PBEsol gives triclinic NaAlSnTeSe$_3$ (P1) a volume per atom of 31 A^3/atom. PBEsol gives tetragonal Co$_4$Al$_3$Si (P4/mmm) (remark: without LO-TO splitting) a highest-frequency Γ mode without LO–TO splitting of 416 cm^-1. PBEsol gives trigonal BaSr$_2$NiSi$_2$O$_8$ (P$\bar{3}$m1) a volume per atom of 13 A^3/atom. HSE06 gives monoclinic Sr$_2$BiTaO$_6$ (C2/m) a theoretical band gap E$_g$ of 3.4 eV. In the lab, unstrained Ga2Se3 (Cc) shows a volume of 24.56 Å³/atom (diffraction). LDA gives monoclinic gallium(III) selenide ((010) plane strained biaxially by +1.5%) a volume per atom of 24 A^3/atom. r2SCAN gives ZrRu2Si (Fm-3m) (at 1.5 GPa) a lowest q = 0 optical phonon frequency ν$_{opt}$ (minus sign if imaginary) of 222.2 cm^-1, a κ$_l$,avg (300 K) of 16.78 W m⁻¹ K⁻¹ and an average lattice thermal conductivity of the isotopically pure crystal at room temperature of 19.08 W m⁻¹ K⁻¹. r2SCAN gives orthorhombic WAlO$_4$ (Cmmm) ((010) in-plane biaxial strain of +3.6%, no out-of-plane cell relaxation) a density of states N(E) averaged over approximately E$_F$ ± 0.2 eV of 0.173 states/eV per atom, a total energy per atom referenced to zero strain of 49.86 meV/atom and a mean biaxial stress (tension positive) of 20.49 GPa. PET-MAD-S 1.6 (machine-learned potential) gives orthorhombic Ga$_2$Al$_2$N$_3$P (Cmm2) a θ$_D$ from the mean sound velocity of 663.2 K. MACE-MPA-0 (machine-learned potential) predicts that monoclinic W$_{10}$AgAu (C2/m) (at the lattice parameters of Ta$_{10}$AgAu) has a lowest q = 0 optical phonon frequency ν$_{opt}$ (minus sign if imaginary) of 22.20 cm^-1. r²SCAN+rVV10 predicts that monoclinic Zn2Cd3SeSTe3 (Cm, No. 8) has a formation enthalpy of -0.6 eV per atom. AM05 predicts that orthorhombic Ba$_2$Au$_2$Sn (Immm) ((100) in-plane biaxial strain of +3%, no out-of-plane cell relaxation) has a density of states N(E) averaged over approximately E$_F$ ± 0.2 eV of 0.376 states/eV per atom. r2SCAN gives orthorhombic Pt4VMnHf2 (Cmmm, No. 65) a calculated density of 15.90 g cm⁻³, a ⟨d$_{NN}$⟩ of 2.820 Å, an a of 5.785 Å, a b lattice parameter of 7.801 Å, a c-axis length of 5.753 Å and an average Hf-site bond length (12 nearest neighbors) of 2.843 Å.